Calculations on trigonal ZnMgSSe (#156) (at 6 GPa) with LDA yield a theoretical smallest direct gap of 1.759 eV. With r²SCAN, we obtain for AuAg2Sn (P-6m2) a lowest optical phonon at the zone centre (negative if imaginary) of 39.89 cm⁻¹ and an electrons' mean free path at 300 K of 6.638 nm. With PBEsol, we obtain for antifluorite Li₂O (-2% biaxial strain in the (001) plane) (remark: doubtful) a lattice thermal conductivity across the c axis at 300 K of 24.90 W/(m K). With AM05, we obtain for antifluorite Na₂Te (at 6 GPa) a volume of 27 Å³/atom. As measured, Na2Te (Fm-3m) at ambient pressure has a volume of 32.60 Å³/atom (diffraction).